Computed values

We ran MACE-MPA-0 (machine-learned potential) on a sheet of ZnSiTe3 and found that its lowest ω_opt(Γ) (< 0 if imaginary) is -34.15 1/cm.
Experiment gives MgSiAs2 (I-42d) an optical gap of 1.83 eV (at an unstated temperature). When chalcopyrite MgSiAs2 is calculated with LDA, the computed direct band gap is 1.400 eV.
We ran PBE on Mg3CdZn4Te8 (Pm) and found that its formation energy from the elements is -0.6 eV per atom.
We ran r2SCAN on trigonal BaSr2Ti3O9 (No. 164) (+0.5% biaxial strain in the (0001) plane) and found that its lattice constant a is 5.605 Å, its c lattice constant is 6.805 Å, its crystal density is 5.383 g/cm3, its mean nearest-neighbour distance is 2.133 Å, its shortest bond length from O to its first coordination sphere is 1.973 Å and its longest O–neighbour distance in the first coordination sphere is 1.981 Å.
When vacancy-ordered double perovskite Cs2MoCl6 (No. 225) is calculated with LDA, the C44 is 12.30 GPa, the largest local magnetic moment (spin contribution) is 1.773 μB, the ν (Hill average) is 0.304, the polycrystalline longitudinal elastic wave velocity v_l is 2.890 km s⁻¹, the transverse elastic wave velocity in the polycrystal is 1.533 km s⁻¹ and the Debye temperature Θ_D from the average sound velocity is 170.3 K.
We ran r2SCAN on monoclinic Ta2NbVO10 (No. 6) (-0.8% biaxial strain in the (001) plane) and found that its longest V–neighbour distance in the first coordination sphere is 2.048 Å and its ε_zz (z normal to the (001) plane) is 0.685 %.
Experimentally, unstrained TiO2 (anatase, I41/amd) has a smallest direct gap of 3.5 eV. When trigonal TiO2 (No. 152) (-1.5% uniaxial strain along [0001]) is calculated with LDA, the computed direct band gap is 3.285 eV.
When Mn0.5Cr0.5O2 (alloy, orthorhombically distorted rutile, CaCl2 type, Pnnm) is measured, the saturation moment per atom is 0.107 μB. We ran LDA on orthorhombic CrMnO4 (No. 65) and found that its magnetic moment is 0.1 μB/atom.
We ran PBEsol+D3 on Cd4STe3 (Pmm2) and found that its B_0 is 50 GPa.
When orthorhombic InGaAlP3 (No. 44) (+3% biaxial strain in the (001) plane, other dimensions held) is calculated with PBE, the conduction-band effective mass is 0.09 mₑ.
We ran PBEsol on cubic TaTiW2 (No. 216) and found that its crystal density is 15.42 g/cm3, its mean nearest-neighbour distance is 2.753 Å, its lattice constant a is 6.357 Å and its average nearest-neighbor distance at the 8-coordinate Ti site is 2.753 Å.
When Al2TeSe (R3m) is calculated with LDA, the computed bandgap is 0.9 eV.
When hexagonal HfOsSi (No. 189) (+1.2% uniaxial strain along [11-20]) is calculated with r2SCAN, the energy relative to the unstrained structure is 2.198 meV per atom and the uniaxial stress (tension positive) is 3.802 GPa.
Measurements on InGaO3 (P63/mmc) find a volume of 11.42 Å³/atom (diffraction). We ran PBEsol on InGaO3 (C2/m) and found that its mean atomic volume is 12 A^3/atom.
When monoclinic ScInSi2O7 (No. 5) is calculated with PBE0, the computed direct band gap is 6.216 eV.
When hexagonal Cr4GaAlC2 (No. 187) (+1% biaxial strain in the (0001) plane, other dimensions held) is calculated with PBE, the mean nearest-neighbour distance is 2.147 Å, the shortest bond length from Al to its first coordination sphere is 2.689 Å and the longest Al–neighbour distance in the first coordination sphere is 2.881 Å.
When orthorhombic Li6CoMnN4 (No. 23) is calculated with PBEsol (remark: doubtful), the mean atomic volume is 9 A^3/atom.
When monoclinic RuCo (No. 6) (+0.75% biaxial strain in the (001) plane) is calculated with PBEsol, the lattice constant a is 4.473 Å, the lattice constant b is 2.601 Å, the c lattice constant is 8.417 Å, the crystal density is 11.04 g/cm3, the mean nearest-neighbour distance is 2.521 Å and the shortest bond length from Ru to its first coordination sphere is 2.514 Å.
In the lab, unstrained GaN (P63mc) shows a volume of 11.52 Å³/atom (diffraction). We ran Tersoff (force field) on β-GaN (-2.4% biaxial strain in the (110) plane) and found that its mean atomic volume is 11 A^3/atom.
We ran rev-vdW-DF2 on NbMoSe3S (P3m1) (-3% biaxial strain in the (0001) plane) and found that its mean atomic volume is 20 A^3/atom.
We ran MACE-MPA-0 (machine-learned potential) on M'-YTaO4 (P2/c) (-0.75% biaxial strain in the (001) plane) and found that its energy relative to the unstrained structure is 0.955 meV per atom and its average of the two in-plane principal stresses (tension taken as positive) is -1.654 GPa.
When orthorhombic RbV2O5 (No. 59) is calculated with r2SCAN, the lattice constant a is 3.682 Å, the lattice constant b is 11.06 Å, the c lattice constant is 6.090 Å, the crystal density is 3.579 g/cm3 and the mean nearest-neighbour distance is 1.880 Å.
When orthorhombic Re2RuPtSi2 (No. 31) is calculated with PBEsol, the density of states N(E) averaged over approximately E_F ± 0.4 eV is 0.552 states/eV per atom.
We ran r²SCAN+rVV10 on orthorhombic W2MoReTe8 (No. 25) and found that its density of states N(E) averaged over approximately E_F ± 0.4 eV is 0.215 states/eV per atom.
We ran MACE-MPA-0+D3(BJ) (machine-learned potential) on trigonal LaScTe3 (No. 156) (remark: doubtful: it relaxed to a cell whose proportions differ from the given one's by over 8%) and found that its formation energy from the elements is -1.1 eV per atom.
When hexagonal ZrCo6Ge6 (No. 191) is calculated with rev-vdW-DF2, the density of states N(E) averaged over approximately E_F ± 0.4 eV is 0.716 states/eV per atom.
When monoclinic ZrTiSiGe (No. 6) (+0.75% biaxial strain in the (001) plane) is calculated with PET-OMAD-S (machine-learned potential), the mean atomic volume is 17 A^3/atom.
We ran LDA on Pb2ZrTiO6 (R3m) (-0.8% biaxial strain in the (0001) plane) and found that its conduction-band effective mass is 1.13 mₑ.
When monoclinic MnFe2Ni3 (No. 10) (-2.25% biaxial strain in the (001) plane) is calculated with PBEsol, the density of states N(E) averaged over approximately E_F ± 0.2 eV is 1.031 states/eV per atom, the spin polarization near the Fermi level is 27.33 %, the largest local magnetic moment (spin contribution) is 2.359 μB and the average of the two in-plane principal stresses (tension taken as positive) is -10.94 GPa.
We ran LDA on Li3Cr2Zn3 (P4mm) and found that its magnetic moment is 0.9 μB/atom.
We ran PBEsol on monoclinic Ga3AlN4 (No. 8) and found that its ΔE relative to the Pm ordered structure (38% unlike pairs) is 0.592 meV per atom.
We ran MACE-MPA-0+D3(BJ) (machine-learned potential) on 2H delafossite CuGaO2 (+1.6% biaxial strain in the (0001) plane) and found that its lowest ω_opt(Γ) (< 0 if imaginary) is 42.93 1/cm.